GaSb, (110) film, about 11 Å thick by GGA-PBE → computed band gap 0.4 eV
cubic BaLaFe₂O₆ (Fm-3m) by GGA-PBE → computed band gap 0.0 eV
CsSnI3 (Pnma) by PBE0 → computed band gap 3.4 eV
monoclinic CrMnAlSb (P2₁) by GGA-PBEsol → computed band gap 0.0 eV
cubic ErP (001) (Fm-3m), 5.6 Å film by GGA-PBEsol (remark: not the ground state) → computed band gap 0.0 eV
wurtzite ZnO (10-10) (P6₃mc), 5.6 Å film by HSE06@PBE → computed band gap 3.0 eV; vs experiment: bulk ZnO (P63mc): band gap = 3.2 eV (bulk)
rhombohedral Sb₂Se₂Te (R3m), 2D slab, 2 layers by HSE06@PBE → computed band gap 0.6 eV
monoclinic Ta₃Nb₃C₄N₂ (C2) by r²SCAN → computed band gap 0.0 eV
monoclinic TaSnSe₄ (P2/m), 2D slab, 2 layers by rev-vdW-DF2 → computed band gap 0.0 eV
tetragonal Cd₂TeS (P-4m2) by HSE06@PBE → computed band gap 1.3 eV
orthorhombic Li₂SiO₃ (110) (Cmc2₁), 9.3 Å film by r²SCAN → computed band gap 4.9 eV
trigonal SnO₂ (0001) (P3₂21), 10.4 Å film by GGA-PBEsol → computed band gap 1.8 eV; vs experiment: bulk SnO2 (P42/mnm): band gap = 3.6 eV (300 K, optical)
orthorhombic Bi₂PCl₂I (Pmn2₁) by HSE06 → computed band gap 1.5 eV
Pb2HfTiO6 (P4/mmm) by GGA-PBE → computed band gap 2.3 eV
Fe₂Co, (010) thin film, about 8 Å thick ({110} on the underlying cubic axes), with Ru for the outermost Fe by GGA-PBEsol → computed band gap 0.0 eV
orthorhombic In₃Al₂As₂Sb₃ (100) (Imm2), 4.4 Å film by GGA-PBE → computed band gap 0.9 eV
trigonal CaCl₂ (P-3m1) by PBE+D3 → computed band gap 5.2 eV; vs experiment: CaCl2 (Pnnm): band gap = 10.5 eV (single crystal, XPS and quantum yield)
orthorhombic BAlN₂ (100) (Pmn2₁), 12.7 Å film by GGA-PBE → computed band gap 2.8 eV
hexagonal CdS (11-20), 10.3 Å film by HSE06 → computed band gap 2.8 eV; vs experiment: bulk CdS (wurtzite, P63mc): band gap = 2.42 eV (at Γ)
NaCl-type NaI (110), 11.3 Å film by PW91 → computed band gap 3.2 eV; vs experiment: bulk NaI (Fm-3m): optical gap = 5.6 eV (lowest absorption peak)
tetragonal GeSi₂ (I-4m2) by HSE06 → computed band gap 1.2 eV
rhombohedral MgGeN₂ (11-20) (R-3m), 5.9 Å film by GGA-PBE → computed band gap 0.8 eV; vs experiment: MgGeN2 (Pna21): band gap = 4.28 eV (film, optical transmittance)
monoclinic In₃AlGaAs₅ (010) (Cm), 6.3 Å film by GGA-PBEsol → computed band gap 0.3 eV
rhombohedral MgCdSnGeO₆ (R3) by HSE06@PBE → computed band gap 3.2 eV
ZnSnI₆, 2D slab by rSCAN → computed band gap 1.2 eV
tetragonal BaLaGaO₄ (100) (I4mm), 9.9 Å film by optB88-vdW → computed band gap 2.0 eV
hexagonal BN (P-6m2), 2D slab, 4 layers by non-SCC DFTB+LJ (tight binding) → computed band gap 3.9 eV; vs experiment: BN (P-6m2): optical gap = 5.83 eV (film, 1 layer, UV-vis absorption)
tetragonal SrCaTi₂O₆ (100) (I-42m), 8.1 Å film by GGA-PBEsol → computed band gap 2.5 eV
hexagonal TiSiC₂ (11-20) (P6₃mc), 6.4 Å film by RPBE → computed band gap 0.7 eV
Sc3AlInN5 (Imm2) by HSEsol → computed band gap 2.1 eV
rutile HfO₂ by HSE06@PBE → computed band gap 5.7 eV; vs experiment: HfO2 (phase not stated): band gap = 5.8 eV (approximate value)
HfSi, (100) film, about 10 Å thick by GGA-PBE → computed band gap 0.0 eV